Compound & Symmetry & Case & Theory & Calculated minimum direct band gap [eV] & experiment \\
\hline
In₂GaP₃ & P3m1 & - & PBE+D3(BJ) & 0.502 & - \\
4H-ZnS & - & under biaxial strain of +3.6% in the (0001) plane & PBEsol & 1.779 & unstrained ZnS (4H, P63mc): band gap = 3.85 eV \\
Ba₂TiSnO₆ & P4/mmm & +3% equibiaxial strain in (001), other strain components zero & PBEsol & 1.708 & - \\
Mg₃ZnGe₂O₈ & R3̄m & using the Mg₃ZnSi₂O₈ cell parameters & AM05 & 2.602 & - \\
Na₂PtO₃ & Fddd & under biaxial strain of -1% in the (001) plane & HSE06@PBE & 3.259 & - \\
ZrHf₃O₈ & P2/m & - & LDA & 3.736 & - \\
AlB₇N₈ & Cm & under biaxial strain of +3% in the (001) plane & PBE+D3(BJ) & 4.104 & - \\
GaAl₂As₃ & I4̄m2 & +2% equibiaxial strain in (001), other strain components zero & HSE06@PBE & 1.435 & - \\
tetragonal BaTiO₃ & P4mm & - & LDA & 2.038 & smallest direct gap = 3.05 eV (tetragonal, single crystal, 298 K, from k^2 extrapolation, optical absorption edge) \\
InGaN₂ & R3m & - & GW (G0W0@PBE) & 0.806 & In0.5Ga0.5N (alloy, wurtzite, P63mc): band gap = 1.75 eV (film, 295 K, optical absorption) \\
CdAl₂GeO₆ & R3 & sheared by +0.75% between the [11̄00] and [112̄0] axes & HSE06@PBE & 4.266 & - \\
CaF₂ & Fm3̄m & under biaxial strain of +1% in the (001) plane & HSE06@PBE & 9.319 & unstrained CaF2 (Fm-3m): smallest direct gap = 12.1 eV (far-UV reflectance) \\
BaSrHf2O6 & Fm-3m & -3.6% biaxial strain in the (001) plane & HSE06@PBE & 5.380 & - \\
Zn₃CdS₂SeTe & Cm & under biaxial strain of +1% in the (001) plane & HSE06@PBE & 1.265 & - \\
Cd₄SbB₃O₁₀ & Cm & under biaxial strain of -1% in the (010) plane & rev-vdW-DF2 & 2.725 & - \\
TiSi₂O₆ & C2 & - & GW (G0W0@PBE) & 7.359 & - \\
NaZn2BO3F2 & R32 & at 5 GPa & TPSS & 3.764 & - \\
Cs₂SnGeI₆ & P4/mmm & - & PBEsol0 & 1.015 & Cs2SnGeI6 (alloy, R3m): band gap = 1.5 eV (film, optical absorption) \\
CuAu-type InGaP₂ & - & - & LDA (VWN) & 0.715 & Ga0.5In0.5P (alloy, F-43m): band gap = 1.9 eV (298 K, direct, random alloy (disordered Ga/In)) \\
B3 AgBr & - & - & GW (G0W0@PBE) & 2.228 & AgBr (phase not stated): smallest direct gap = 4.44 eV (4.2 K, exciton peak plus binding energy, optical absorption) \\
NaLiBi₂O₆ & R3 & - & HSE06@PBE & 2.758 & - \\
AlInGa2O6 & P-3m1 & +1% biaxial strain in the (0001) plane & GW (G0W0@PBE) & 3.772 & - \\
Ga₄P₂AsSb & Pmm2 & under biaxial strain of -2% in the (100) plane & r2SCAN0 & 2.092 & - \\
SnCdO2 & P4mm & - & HSE06@PBE & 1.407 & - \\